First-principles data

When PbCdSe2 (P63mc) (-4.5% uniaxial strain along [11-20]) is calculated with LDA, the atomic volume is 28.4 Å³/atom.
We ran PET-OMat-S (machine-learned potential) on HfFeNiSi2 (I-4m2) and found that its atomic volume is 13.5 Å³/atom.
We ran r2SCAN on Ir$_{3}$Pt$_{2}$Al$_{5}$ (P4/mmm) (under biaxial strain of +1% in the (001) plane) and found that its atomic volume is 13.9 Å³/atom.
We ran HSE06+D3 on C$_{26}$H$_{10}$F$_{2}$N$_{4}$S$_{2}$ (P$\bar{1}$) and found that its atomic volume is 11.5 Å³/atom. Measurements on C26H10F2N4S2 (P-1) find a volume of 11.63 Å³/atom (298 K, diffraction).
When ordered Sn$_{1.5}$Si$_{1.5}$C$_{4}$ (R3m) is calculated with r2SCAN, the atomic volume is 12.2 Å³/atom.
When AgPt2CoAl4 (Cmmm) is calculated with PBEsol, the atomic volume is 13.9 Å³/atom.
We ran SevenNet-0 (machine-learned potential) on Zr4Ni (I4/mmm) and found that its atomic volume is 20.7 Å³/atom.
When Na3TaF8 (C2/c) (-1% biaxial strain in the (100) plane) is calculated with PET-OMat-S+D3(BJ) (machine-learned potential), the atomic volume is 12.3 Å³/atom. Experimentally, unstrained Na3TaF8 (C2/c) has a volume of 12.42 Å³/atom (diffraction).